| formula | space group | system | functional | result | observed |
|---|---|---|---|---|---|
| bismuth(III) selenide | P-3m1, No. 164 | - | HSE06+D3(BJ) | E_f -0.4 eV per atom | Bi2Se3 (R-3m): formation enthalpy -139.6 kJ/mol (powder, 298 K, EMF of concentration cells) |
| Hf5Cd4Al | P4/mmm | +1.5% biaxial strain in the (001) plane | mBEEF | N(E) within ~0.2 eV of EF 0.880 states/eV per atom | - |
| HgSnSe | P2_1/m, No. 11 | on the lattice of HgGeSe | MGGAC | optical reflectivity at a wavelength of 589 nm 50.43 %; RI at 589 nm 3.939; optical constant k at λ = 589 nm 2.719; RI at 193 nm 1.023; optical constant k at λ = 193 nm 1.889 | - |
| PtCuF4 | Immm, No. 71 | +3% uniaxial strain along [100] | DFT (PBEsol) | N(E) within ~0.2 eV of EF 0.519 states/eV per atom; spin polarisation near the Fermi level -67.20 %; highest spin moment of any atom 0.443 Bohr magnetons; strain-induced change in total energy 1.877 meV/atom; σ_uniaxial (tensile > 0) 1.431 GPa | - |
| GdO2 | Fm-3m, No. 225 | - | DFT (PBEsol) | N(E) within ~0.2 eV of EF 0.715 states/eV per atom; Fermi-surface average of vF 2.492 10⁵ m/s; spin polarisation near the Fermi level 99.99 %; G_VRH 39.86 GPa; E_Hill 109.6 GPa; highest spin moment of any atom 6.709 Bohr magnetons | - |
| HfMo5 | Cmmm, No. 65 | on the lattice of VMo5 | r2SCAN meta-GGA | average nearest-neighbor distance 2.680 Å; average of the 8 shortest interatomic distances from the Hf site 2.726 Å | - |
| PdSnSe4 | C2/m, No. 12 | started as P-1 | PBE0 | calculated band gap Eg 0.9 eV | - |
| MnIrCoPb | F-43m, No. 216 | on the lattice of MnIrCoGe | r2SCAN meta-GGA | θD from elastic constants 337.0 K | - |
| Cu2Al | I4/mmm, No. 139 | on the lattice of Ni2Al | HSE06 hybrid DFT | N(E) within ~0.2 eV of EF 0.179 states/eV per atom; Fermi-surface average of vF 14.26 10⁵ m/s; G_VRH 65.33 GPa; E_Hill 177.3 GPa; elastic constant C11 293.7 GPa; elastic constant C12 166.1 GPa | - |
| Li6TaBiO8 | Fmm2, No. 42 | -3% uniaxial strain along [010], other dimensions held | DFT (PBEsol) | effective mass of electrons 1.01 m_0 | - |
| Ba4SnCl10 | I4/m, No. 87 | - | HSE06 hybrid DFT | average volume per atom 32 A^3/atom | - |
| VAl4 | Im-3m, No. 229 | - | DFT-LDA | average volume per atom 19 A^3/atom | - |
| carbon disulphide | P4_2/mnm, No. 136 | at 4.5 GPa | r2SCAN+D3(BJ) | lowest Γ-point phonon frequency excluding acoustic modes (imaginary reported as negative) 94.36 cm-1 | - |
| FePb2C6N6 | P-3, No. 147 | - | HISS | calculated minimum direct band gap 5.329 eV | - |
| CdHgOTe | P-4, No. 81 | -1.5% biaxial strain in the (001) plane | r2SCAN meta-GGA | lattice strain Δd/d0 of the (001) planes 2.339 % | - |
| stannic oxide | I4/m, No. 87 | +3.38% shear strain between [100] and [001] | GW (G0W0 from r2SCAN) | calculated band gap Eg 3.8 eV | unstrained SnO2 (tetragonal): band gap 3.6 eV (bulk value) |